First-principles data

According to HISS+SOC, PdTe (Cmcm) has a calculated band gap of 0.00 eV. In experiments on PdTe (P63/mmc), the band gap is 0 eV (a metal, no gap).

According to HSE06, CsRb₂VO₄ (I4̄2m) (at a pressure of 2.5 GPa) has a calculated band gap of 5.37 eV.

According to HSE06, ordered In₀.₂₅Ga₀.₇₅P₀.₂₅Sb₀.₇₅ (Pmm2) has a calculated band gap of 0.71 eV.

At the HSE06 level, Mg₂Ta₂Ti (I4/mmm) shows a calculated band gap of 0.00 eV.

According to HSE06, NaSrRhF₆ (P312) has a calculated band gap of 4.68 eV.

At the HSE06 level, Ba3V2O8 (R-3m) shows a calculated band gap of 5.39 eV. Measurements on it find a band gap of 3.57 eV (powder, UV-vis diffuse reflectance).

At the MS2 level, Zr₂As (I4/mmm) shows a calculated band gap of 0.00 eV.

At the r2SCAN level, SrYZn₂Ga₂ (P3̄m1) shows a calculated band gap of 0.00 eV.

At the v2-sregTM level, SnGe5C2 (Cmm2) shows a calculated band gap of 0.00 eV.

According to optB88-vdW, Ta₅Ti₃C₄ (Cm) has a calculated band gap of 0.00 eV.

According to HSE06, Fe₅Si (Cmmm) has a calculated band gap of 0.00 eV.

At the HSE03+SOC level, Ba₂Al₃Ag (R3̄m) shows a calculated band gap of 0.00 eV.

At the HSE06 level, ordered Sc₀.₅In₀.₂₅Ga₀.₂₅N (Amm2) shows a calculated band gap of 2.63 eV.

According to rev-vdW-DF2, Ga2O3 (Pbcn) (-2% uniaxial strain along [001]) has a calculated band gap of 2.45 eV. In experiments on unstrained Ga2O3 (C2/m), the band gap is 4.8 eV.

At the HSE06 level, half-Heusler HfPtGe (F-43m) (at 10 GPa) shows a calculated band gap of 1.66 eV.

At the HSE06 level, InAl₂BP₄ (P3m1) shows a calculated band gap of 0.88 eV.

According to optB88-vdW, cubic SrCl₂ has a calculated band gap of 5.08 eV. Experimentally, it has a band gap of 7.5 eV.

According to PBEsol+DMFT, PtPd₃Mn₄ (I4/mmm) (under uniaxial strain of -3.6% in the [100] direction, other dimensions fixed) has a calculated band gap of 0.00 eV.

At the PBEsol+SOC level, Sr₂Co₂GaGe (P4mm) shows a calculated band gap of 0.00 eV.

At the r2SCAN level, KSbO₂ (C2/c) shows a calculated band gap of 2.30 eV.

According to r2SCAN, Hg₂OS (Cm) (using the Cd₂OS cell parameters) has a calculated band gap of 0.00 eV.

According to LDA, Au₅Al₃ (P4/mmm) has a calculated band gap of 0.00 eV.

At the rMGGAC level, Ag₂LaCu (F4̄3m) shows a calculated band gap of 0.00 eV.

At the AM05 level, K₂CaCdBiSb (I2₁2₁2₁) shows a calculated band gap of 0.52 eV.

At the LDA (VWN) level, ordered PdSi₀.₅Ge₀.₅S₄ (P1̄) shows a calculated band gap of 0.47 eV.

At the DD-r²SCANH+SOC level, Cs₂HfBrI₅ (I4mm) shows a calculated band gap of 3.95 eV.

According to HSE06, rock-salt LaO (Fm-3m) (-3% biaxial strain in the (001) plane) has a calculated band gap of 0.00 eV. As measured, unstrained LaO (NaCl type, Fm-3m) has a band gap of 0 eV (metallic, no gap).

According to HSE03, BaPt₂Li₄ (I4/mmm) (using the BaPt₂Au₄ cell parameters) has a calculated band gap of 0.00 eV.

According to r2SCAN, Lu2Sc2S4Br3Cl (Fmm2) has a calculated band gap of 2.50 eV.

According to r²SCAN50, LiNaMoSe₄ (I4̄) has a calculated band gap of 4.06 eV.

At the PBEsol level, Ca₂LaAlO (P4/mmm) shows a calculated band gap of 0.00 eV.

According to DD-RSH-CAM, BSe (R3̄m) (at a pressure of 1 GPa) has a calculated band gap of 2.69 eV.